PBEsol gives L10 VPt a calculated energy band gap of 0.00 eV.
PBEsol predicts that CdZn₃SiO₆ (R3m) (remark: doubtful: the cell is unstable against strain in DFT) has an elastic constant C11 of 31.47 GPa, an elastic constant C12 of 278.6 GPa, an elastic constant C13 of 126.4 GPa, an elastic constant C33 of 302.7 GPa and an elastic constant C44 of 24.29 GPa.
r2SCAN gives Co₂MnIn (Fm3̄m) an electronic DOS in a window of about ±0.2 eV centered on the Fermi energy of 0.991 states/eV per atom, an average Fermi velocity of 3.013 10⁵ m/s, a DOS spin polarization near EF of -57.12 % and a maximum local spin moment of 3.496 Bohr magnetons.
PBEsol gives Al₂GeS (I4̄2d) an elastic constant C13 of 50.10 GPa, an elastic constant C33 of 100.2 GPa, an elastic constant C44 of 42.63 GPa, a Poisson's ratio νH in the Hill approximation of 0.287, a polycrystalline P-wave velocity of 6.026 km s⁻¹ and a transverse sound velocity vt of the polycrystalline aggregate of 3.291 km s⁻¹.
In experiments on unstrained Pd (Fm-3m), the density is 12.02 g/cm³ (wrought metal). r2SCAN predicts that dhcp Pd (+1.6% uniaxial deformation along [112̄0]) has a lattice parameter a of 2.742 Å, a lattice constant c of 9.077 Å, a crystal density of 11.80 g/cc, a mean NN distance of 2.742 Å, a distance from palladium to the closest atom in its first coordination shell of 2.742 Å and a longest Pd bond length in the first coordination shell of 2.802 Å.
r2SCAN predicts that Ba2AlIn3Se4Te4 (Pm) has an orientationally averaged effective hole mass (harmonic average) of 0.750 m0, a highest phonon frequency at q = 0 for the cell used in the calculation of 341.4 cm⁻¹ and a ΔE_mix vs. Cccm BaAl₂Se₂Te₂ and Cccm BaIn₂Se₂Te₂ of 5.098 meV atom⁻¹.
vdW-DF-C09 gives Ba2MgIn3 (Cm) a calculated energy band gap of 0.00 eV.
PBEsol predicts that Nb2VIr (Ama2) has a bulk modulus B0 of 242 GPa.
r2SCAN predicts that TaAuAl (I4mm) has a crystal density of 13.62 g/cc, a mean NN distance of 2.732 Å, a lattice parameter a of 2.975 Å, a lattice constant c of 11.15 Å and an average Ta-site bond length (12 nearest neighbors) of 2.903 Å.
PBEsol gives BaAl₂C₂ (P3̄m1) (with the lattice vectors of SrAl₂C₂) an electronic DOS in a window of about ±0.2 eV centered on the Fermi energy of 0.217 states/eV per atom.
PBEsol gives CaZr₂Ag₂ (I4/mmm) a ρ0λ along c of 15.65 10⁻¹⁶ Ω m².
HSE06 gives SrMoF6 (P312) a lattice parameter a of 5.468 Å, a lattice constant c of 5.329 Å, a crystal density of 3.580 g/cc, a mean NN distance of 2.014 Å, a distance from strontium to the closest atom in its first coordination shell of 2.439 Å and a longest Sr bond length in the first coordination shell of 2.439 Å.
TM predicts that Cd3Hg3S2Se4 (P-3m1) (on the lattice of Cd3Sn3S2Se4) has a calculated energy band gap of 0.00 eV.
r2SCAN+rVV10 gives Pt₃Si₂ (R3̄m) (with the lattice vectors of Co₃Si₂) a calculated energy band gap of 0.00 eV.
GFN1-xTB (tight binding) gives GeSn₈C (R3m) an atomic volume of 28.1 Å³/atom.
r2SCAN predicts that LaLuScMg₃ (I4/mmm) (remark: without LO-TO splitting) has a maximum zone-center phonon frequency (no LO-TO splitting) of 239 cm⁻¹.
HSEsol+SOC predicts that Ga₄BAs₃Sb₂ (Cm) has a calculated energy band gap of 0.82 eV.
HSE06 predicts that Ba₂AgCuSb₂ (P6̄m2) has a Debye temperature from elastic constants of 230.0 K.
HSE12 gives VWIrCu (Pmmm) an electronic DOS in a window of about ±0.2 eV centered on the Fermi energy of 0.386 states/eV per atom and an average Fermi velocity of 6.269 10⁵ m/s.
MACE-MPA-0+D3(BJ) (machine-learned potential) predicts that Cd4SnTe5 (Imm2) (remark: doubtful: it relaxed to a cell whose proportions differ from the given one's by over 8%) has a minimum optical phonon frequency ω_min at the Γ point (imaginary modes negative) of 12.94 cm⁻¹.
PBEsol+DMFT gives AlB2-type TiB₂ a largest long-lived d-shell local moment in the paramagnetic state of 0.058 Bohr magnetons, a maximum instantaneous local moment of a d shell of 1.552 Bohr magnetons and a m*/m_band of 1.087.
As measured, Al2O3 (θ, C2/m) at ambient pressure has a band gap of 7.4 eV. HLE16 predicts that theta-Al2O3 (C2/m) (at 3 GPa) has a calculated energy band gap of 5.97 eV.
PBEsol+SOC gives SrIrRhS₆ (P312) an electronic DOS in a window of about ±0.2 eV centered on the Fermi energy of 0.466 states/eV per atom.
r2SCAN predicts that RbTlIn₂Cl₄ (P2/m) has a lattice parameter a of 7.899 Å, a lattice constant b of 4.574 Å, a lattice constant c of 7.912 Å, a crystal density of 4.076 g/cc, a mean NN distance of 3.218 Å and an angle between the a and c axes of the conventional cell of 109.5 °.
r2SCAN gives La₂RhAuC (P4/mmm) a ρ0λ along c of 15.53 10⁻¹⁶ Ω m².
Experimentally, ZrCr2 (Fd-3m) has a volume of 15.65 Å³/atom (diffraction). HSE03 gives C15 ZrCr₂ an atomic volume of 14.7 Å³/atom.
PBEsol predicts that Cs₂OsO₂F₄ (C2/m) (-2.4% uniaxial deformation along [001]) (remark: doubtful) has an εs of 8.4.
SG4 predicts that Ca₂PdIn (Cmmm) has an electronic DOS in a window of about ±0.4 eV centered on the Fermi energy of 0.507 states/eV per atom.
PBEsol predicts that Na₂LiTl₂Br₅ (C2/m) has an atomic volume of 28.7 Å³/atom.
PET-OMAD-S (machine-learned potential) predicts that Na₈SeO₃ (Pm3̄m) has a Voigt–Reuss–Hill shear modulus of 21.46 GPa, a Young's modulus (Voigt–Reuss–Hill average) of 54.06 GPa, a highest phonon frequency at q = 0 for the cell used in the calculation of 325.9 cm⁻¹, a Poisson's ratio νH in the Hill approximation of 0.260, a polycrystalline P-wave velocity of 5.116 km s⁻¹ and a transverse sound velocity vt of the polycrystalline aggregate of 2.915 km s⁻¹.
r2SCAN+rVV10 predicts that TaNiCo4 (F-43m) has a formation energy from the elements of -0.05 eV atom⁻¹.
rSCAN gives ZrTaGa₄Al₆ (I4̄2m) (remark: doubtful: it includes the strain energy of another functional's geometry) a ΔE_mix vs. P4̄m2 TaGa₂Al₃ and P4̄m2 ZrGa₂Al₃ of 5.743 meV atom⁻¹.